At the DFT (PBE) level, the (100) surface of HfNiSi2 (Pmn21) (3.8 Å film) (remark: doubtful: it includes the strain energy of another functional's geometry) shows a specific surface energy of 1.44 J/m2. At the DFT (PBE) level, Al1 Ga1 O3(11-20) (R-3) (4.9 Å thin film) shows an ionisation energy of 6.73 eV. At the DFT (r2SCAN) level, neutral antisite Hf on the Zr sublattice in Hf1 O8 Ti1 Zr2 (I-42m) (48-atom cell, chemical potentials of the pure elements) (remark: doubtful) shows a ΔE<sub>f</sub> of -0.10 eV. According to WC, a (111)-oriented slab of Ni1 Ti2 (~10 Å thick, outermost Ti replaced by Ta) has a N(E) within ~0.2 eV of E<sub>F</sub> of 1.898 states/eV per atom, an electron spin polarization in an energy window around E<sub>F</sub> of 5.42 % and a maximum site-projected spin moment of 0.141 Bohr magnetons. According to DFT (PBE), Ag2 Ge1 Li1 (Fm-3m) has an a of 6.430 angstrom, a D<sub>calc</sub> of 7.378 g/cc, an average nearest-neighbor distance of 2.784 angstrom and a minimum nearest-neighbour distance of 2.784 angstrom. In the lab, it shows a = 6.326 Å (diffraction). At the DFT (LDA) level, the (001) surface of FeB-type MnB (Pnma) (6.1 Å film) (remark: doubtful: it includes the strain energy of another functional's geometry) shows a specific surface energy of 4.04 J/m2. At the DFT (r2SCAN) level, a neutral N interstitial in ZrRe2 (P63/mmc) (36-atom cell) shows a maximum host-atom displacement Δr<sub>max</sub> of 0.281 angstrom. According to PBE+D3, As1 Ba4 Bi2 P1 Zn2 (Cm) (remark: doubtful: it includes the strain energy of another functional's geometry) has a formation energy referenced to the Ima2 phases of Ba<sub>2</sub>ZnAsBi and Ba<sub>2</sub>ZnPBi of -0.256 meV/atom.